hexagonal RuBNP [P-6m2, #187] was studied in LDA (remark: doubtful: it relaxed to a cell whose proportions differ from the given one's by over 8%), where its density of electronic states g(E) within roughly 0.2 eV on either side of the Fermi level equals 0.645 states/eV per atom and its average Fermi velocity equals 3.485 10⁵ m/s.
cubic Ni3P [Pm-3m, #221] was studied in PBE+D2, where its density of electronic states g(E) within roughly 0.2 eV on either side of the Fermi level equals 0.975 states/eV per atom and its average Fermi velocity equals 2.254 10⁵ m/s.
hexagonal LiInSn [P6_3/mmc, #194] was studied in GGA-PBEsol (remark: doubtful), where its density of electronic states g(E) within roughly 0.2 eV on either side of the Fermi level equals 0.329 states/eV per atom.
Within rev-vdW-DF2, hexagonal Ga2SbF [P-6m2, #187] is found to have a density of electronic states g(E) within roughly 0.2 eV on either side of the Fermi level of 0.213 states/eV per atom.
cubic MnSe [Fm-3m, #225] (keeping the MnS lattice) was studied in GGA-PBE, where its density of electronic states g(E) within roughly 0.2 eV on either side of the Fermi level equals 0.632 states/eV per atom, its average Fermi velocity equals 5.844 10⁵ m/s, its spin polarisation near the Fermi level equals -28.39 % and its maximum atom-resolved spin moment equals 3.800 μ_B.
Within MS2, monoclinic TiTaGeSi3 [C2, #5] is found to have a density of electronic states g(E) within roughly 0.2 eV on either side of the Fermi level of 0.249 states/eV per atom.
Within LDA, a 2D sheet of MoReS3Se (uniaxially strained by +1.5% along a shortest lattice vector, transverse dimensions unchanged) is found to have a density of electronic states g(E) within roughly 0.2 eV on either side of the Fermi level of 0.510 states/eV per atom.
Within r2SCAN+rVV10, hexagonal TiMoTe4 [P-6m2, #187] is found to have a density of electronic states g(E) within roughly 0.2 eV on either side of the Fermi level of 0.228 states/eV per atom.
Within GGA-PBE, orthorhombic NiCuSnBi [Pmm2, #25] is found to have a density of electronic states g(E) within roughly 0.2 eV on either side of the Fermi level of 0.524 states/eV per atom.
tetragonal LiPdGa6 [P4/mmm, #123] was studied in GGA-PBE, where its density of electronic states g(E) within roughly 0.2 eV on either side of the Fermi level equals 0.308 states/eV per atom.
Within PBE+D3(BJ), TaSbBr [P3m1] (remark: doubtful) is found to have a density of electronic states g(E) within roughly 0.2 eV on either side of the Fermi level of 0.472 states/eV per atom.
tetragonal ordered Ga0.5In0.5N [P4/mmm, #123] (at a pressure of 3 GPa) was studied in GGA-PBE (remark: doubtful), where its density of electronic states g(E) within roughly 0.2 eV on either side of the Fermi level equals 0.109 states/eV per atom.
L12 PtNi3 [Pm-3m, #221] was studied in GGA-PBEsol, where its density of electronic states g(E) within roughly 0.2 eV on either side of the Fermi level equals 1.629 states/eV per atom, its spin polarisation near the Fermi level equals -61.43 %, its modulus of rigidity (Hill average) equals 102.0 GPa, its Hill-averaged Young's modulus equals 267.4 GPa, its single-crystal elastic constant C11 equals 319.2 GPa and its single-crystal elastic constant C12 equals 194.1 GPa.
Zr2SeTe3 [P3m1] (+4.5% shear strain between [11-20] and [0001]) was studied in PBE+D3(BJ), where its density of electronic states g(E) within roughly 0.2 eV on either side of the Fermi level equals 0.305 states/eV per atom, its E_strain equals 3.654 meV per atom and its τ equals 0.924 GPa.
SnGeN2 [I-42d] (at 4 GPa) was studied in GGA-PBEsol, where its density of electronic states g(E) within roughly 0.2 eV on either side of the Fermi level equals 0.023 states/eV per atom.
Within r²SCAN, rock-salt ZrS [Fm-3m, #225] is found to have a density of electronic states g(E) within roughly 0.2 eV on either side of the Fermi level of 0.621 states/eV per atom and an average Fermi velocity of 8.372 10⁵ m/s.
cubic InPtAgGa [F-43m, #216] (keeping the MgPtAgGa lattice) was studied in r²SCAN, where its density of electronic states g(E) within roughly 0.2 eV on either side of the Fermi level equals 0.305 states/eV per atom and its average Fermi velocity equals 7.815 10⁵ m/s.
Within WC, rhombohedral LaFeO3 [R-3c, #167] is found to have a density of electronic states g(E) within roughly 0.2 eV on either side of the Fermi level of 0.553 states/eV per atom, a spin polarisation near the Fermi level of -64.71 % and a maximum atom-resolved spin moment of 2.478 μ_B. In experiments on LaFeO3 (orthorhombic perovskite, Pnma), the ordered moment is 3.9 μB (for Fe).
Within GFN1-xTB (tight binding), monoclinic TiMoS4 [P2/m, #10] (remark: doubtful: it relaxed to a cell whose proportions differ from the given one's by over 8%) is found to have a density of electronic states g(E) within roughly 0.2 eV on either side of the Fermi level of 1.402 states/eV per atom, a modulus of rigidity (Hill average) of 13.90 GPa and a Hill-averaged Young's modulus of 37.50 GPa.
Within revTPSS, tetragonal Ni5Zn4Si [P4/mmm, #123] is found to have a density of electronic states g(E) within roughly 0.2 eV on either side of the Fermi level of 0.377 states/eV per atom.
Within r²SCAN, NbWSe2Te2 [P-6m2] (-1.5% uniaxial strain along [11-20]) is found to have a density of electronic states g(E) within roughly 0.2 eV on either side of the Fermi level of 0.557 states/eV per atom.
Within r²SCAN, orthorhombic TiWO4 [Cmmm, #65] (remark: doubtful: the average over energy may be far from the value at the Fermi level itself, and can even change the other way) is found to have a density of electronic states g(E) within roughly 0.2 eV on either side of the Fermi level of 0.609 states/eV per atom.
orthorhombic Nb2MoRu3Si3 [Amm2, #38] was studied in LDA, where its density of electronic states g(E) within roughly 0.2 eV on either side of the Fermi level equals 0.744 states/eV per atom.
Within revTPSS, orthorhombic Ag3Cu3Sn2 [Pmm2, #25] (+2% (001) biaxial strain) is found to have a density of electronic states g(E) within roughly 0.2 eV on either side of the Fermi level of 0.265 states/eV per atom.